DFT results

When Cs2SrV4O12 in P4/mmm, No. 123 (under 6 GPa) is calculated with DFT (PBE), the cell volume per atom is 17.4 A^3/atom. In the lab, Cs2SrV4O12 (P4/mmm) at ambient pressure shows a volume of 18.41 Å³/atom (diffraction).
When ordered Rb0.5K0.5AsF6 in P-1, No. 2 (with the lattice vectors of CsKAs2F12) is calculated with DFT (PBEsol), the harmonic average of the effective mass of holes over crystal directions is 5.128 m_e.
We ran DFT-LDA on CdHgSSe in R3m and found that its lowest optical-branch frequency at the BZ center (negative for an imaginary mode) is 27.74 cm⁻¹.
We ran SCAN on NiSi in Pmmn (-1.2% biaxial strain in the (100) plane) and found that its electronic DOS in a window of about ±0.2 eV centered on the Fermi energy is 0.258 states/eV per atom and its average Fermi velocity is 6.020 10⁵ m/s.
We ran DFT (PBEsol) on ReO3-type WO3 (under uniaxial strain of -1% in the [110] direction) (remark: doubtful) and found that its lowest optical-branch frequency at the BZ center (negative for an imaginary mode) is -306.5 cm⁻¹.
We ran DFT (PBEsol) on NiFe in R-3m, No. 166 and found that its magnetic moment per atom is 1.59 μ_B/atom. When Fe0.5Ni0.5 (alloy, Fm-3m) is measured, the saturation moment per atom is 1.65 μB (magnetisation).
We ran DFT (PBEsol) on Pb2BiTaO6 in P4/mmm and found that its cell volume per atom is 15.2 A^3/atom.
When MoAs in I4_1md, No. 109 (with the lattice vectors of TaAs) is calculated with rev-vdW-DF2, the electronic DOS in a window of about ±0.2 eV centered on the Fermi energy is 0.796 states/eV per atom and the average Fermi velocity is 3.169 10⁵ m/s.
When ordered K0.5Li0.5NbO3 in R3m, No. 160 ((0001) plane strained biaxially by +0.8%) is calculated with r2SCAN meta-GGA, the CBM effective mass is 1.89 m_e.
We ran PBE+D3(BJ) on ordered GaSe0.25S0.75 in P3m1, No. 156 ((0001) plane strained biaxially by +0.8%) and found that its cell volume per atom is 22.7 A^3/atom.
When Ga2CS in P3m1, No. 156 (+3% (0001) biaxial strain, out-of-plane dimension fixed) is calculated with PET-OMAD-S (machine-learned potential), the lowest optical-branch frequency at the BZ center (negative for an imaginary mode) is 102.9 cm⁻¹.
When Fe5Co4Ni in R-3m, No. 166 ((0001) plane strained biaxially by +0.75%) is calculated with EAM (force field), the cell volume per atom is 11.5 A^3/atom.